Simulation summary

PbSbO2Br(100) surface (space group I4mm), 5.9 Å thin film
functional: HSE
calculated VBM–CBM gap: 1.9 eV
measured: bulk PbSbO2Br (alloy, I4/mmm): band gap = 2.67 eV (UV/Vis diffuse reflectance)

Si2CGe(100) surface (space group Pmn21), 8.4 Å thin film
functional: GGA-PBEsol
calculated VBM–CBM gap: 0.3 eV

Sb4Se3S3 (space group Pmn21), 2D sheet, 1L
functional: PBE+D3
calculated VBM–CBM gap: 1.0 eV
measured: Sb4Se3S3 (alloy, Pnma): band gap = 1.33 eV (nanostructure, optical absorption)

CdZnS2 (space group R3m)
functional: GGA-PBE
calculated VBM–CBM gap: 1.4 eV